Simulation summary

When orthorhombic Ag₄Ga in Fdd2, orthorhombic is calculated with r2SCAN meta-GGA, the atomic volume is 17.1 Å³/atom.

We ran r2SCAN meta-GGA on monoclinic Zn₁₁Ga₁₇Al in Cm, monoclinic and found that its atomic volume is 16.7 Å³/atom.

We ran r2SCAN meta-GGA on orthorhombic MgNi₆Sb in Pmm2, orthorhombic and found that its atomic volume is 12.2 Å³/atom.

We ran r2SCAN+rVV10 on monoclinic C₁₂H₁₆Cu₃N₁₆O₂ in C2/m, monoclinic and found that its atomic volume is 9.4 Å³/atom.

We ran r2SCAN meta-GGA on Pd5Cu4Ga in P4/mmm and found that its atomic volume is 13.4 Å³/atom.

When tetragonal ordered Ta₀.₅Nb₂.₅Ru in I4/mmm, tetragonal is calculated with r2SCAN meta-GGA, the atomic volume is 16.7 Å³/atom.

When Ag2SnSe3 in Fdd2 is calculated with r2SCAN+rVV10, the atomic volume is 26.3 Å³/atom.

When cubic OsBe₄Si in F-43m, cubic is calculated with r2SCAN meta-GGA, the atomic volume is 9.0 Å³/atom.

We ran r2SCAN meta-GGA on monoclinic EuThSi₂O₇ in C2, monoclinic and found that its atomic volume is 14.5 Å³/atom.

When SrGaSn in P63/mmc is calculated with r2SCAN meta-GGA, the atomic volume is 28.4 Å³/atom. In experiments on it, the volume is 27.91 Å³/atom (diffraction).

We ran r2SCAN+rVV10 on monoclinic Na₃NpSn₂Te₆ in C2/m, monoclinic and found that its atomic volume is 31.5 Å³/atom.

We ran r2SCAN meta-GGA on orthorhombic MgTi₂Pt₃ in Cmmm, orthorhombic and found that its atomic volume is 15.4 Å³/atom.

When tetragonal ZrNbAg in P4/nmm, tetragonal is calculated with r2SCAN meta-GGA, the atomic volume is 19.2 Å³/atom.

When NiGeS3 in Amm2 is calculated with r2SCAN+rVV10, the atomic volume is 24.9 Å³/atom.

We ran r2SCAN meta-GGA on orthorhombic Li₆Au₅Cd in Immm, orthorhombic and found that its atomic volume is 15.1 Å³/atom.

We ran r2SCAN+U on Li2Fe2Si4O11 in P-1 and found that its atomic volume is 11.0 Å³/atom.

We ran r2SCAN+rVV10 on monoclinic CoCrTe₂ in P2₁/c, monoclinic and found that its atomic volume is 23.9 Å³/atom.

When trigonal Mn₄B₂S₆O₂₅ in P-3, trigonal is calculated with r2SCAN+U, the atomic volume is 12.1 Å³/atom.

When triclinic KHg₂AlBr₄ in P1, triclinic is calculated with r2SCAN+rVV10, the atomic volume is 33.6 Å³/atom.

We ran r2SCAN meta-GGA on Na2AlOsO6 in Fm-3m and found that its atomic volume is 10.4 Å³/atom.

We ran r2SCAN meta-GGA on tetragonal CrFeIr₂ in P4/mmm, tetragonal and found that its atomic volume is 13.4 Å³/atom.

When tetragonal PdAuBi₄ in I4/mcm, tetragonal is calculated with r2SCAN+rVV10, the atomic volume is 25.4 Å³/atom.

When hexagonal YMgGa in P-62m, hexagonal is calculated with r2SCAN meta-GGA, the atomic volume is 22.5 Å³/atom. Experimentally, it has a volume of 22.47 Å³/atom (293 K, diffraction).

When MnRhP2 in Pmc21 is calculated with r2SCAN meta-GGA, the atomic volume is 13.4 Å³/atom.